Calculated properties

MgLaPd2Ge2 (P-3m1); SevenNet-l3i5 (machine-learned potential); cell volume per atom 19.6 Å³ per atom
orthorhombic Mn<sub>3</sub>B<sub>4</sub> (Immm, no. 71); PBEsol; cell volume per atom 7.7 Å³ per atom [measured: volume 8.24 Å³/atom (diffraction)]
CuGeO<sub>3</sub>, sheet; PBEsol; highest spin magnetic moment among all atomic sites 0.611 μB
tetragonal Au<sub>7</sub>CuAl<sub>2</sub> (I4/mmm, no. 139), (100) surface plane, 6.2 Å thick; SG4 (remark: doubtful: it includes the strain energy of another functional's geometry); surface energy per unit area 1.13 J m⁻²